CdZn3Se4 (space group Cm), Cu substituting for Cd, 1 in 4
functional: RS-DDH
remark: doubtful
computed width of the largest electronic gap close to EF: 1.511 eV
net spin magnetisation per cell: 0.000 Bohr magnetons
largest single-site spin moment (m_max): 0.000 Bohr magnetons
observed: CdZn3Se4 (alloy, F-43m): band gap = 2.46 eV (film, 15 K, photoluminescence)

KGaH (space group C2/m), substitutional rubidium on the potassium site, 1 in 24
functional: B1WC
remark: doubtful
computed width of the largest electronic gap close to EF: 0.457 eV
computed E_gap (HOMO-LUMO): 0.457 eV

chalcopyrite ZnGeAs₂, substitutional tantalum on the germanium site, 25% Ta
functional: HSE06
computed width of the largest electronic gap close to EF: 0.677 eV
computed E_gap (HOMO-LUMO): 0.000 eV
observed: undoped ZnGeAs2 (chalcopyrite, I-42d): band gap = 1.15 eV (300 K)

CaAlAsO (space group P6₃mc), neutral interstitial argon atom, 32-atom cell
functional: PBEsol
computed width of the largest electronic gap close to EF: 1.866 eV
computed E_gap (HOMO-LUMO): 1.866 eV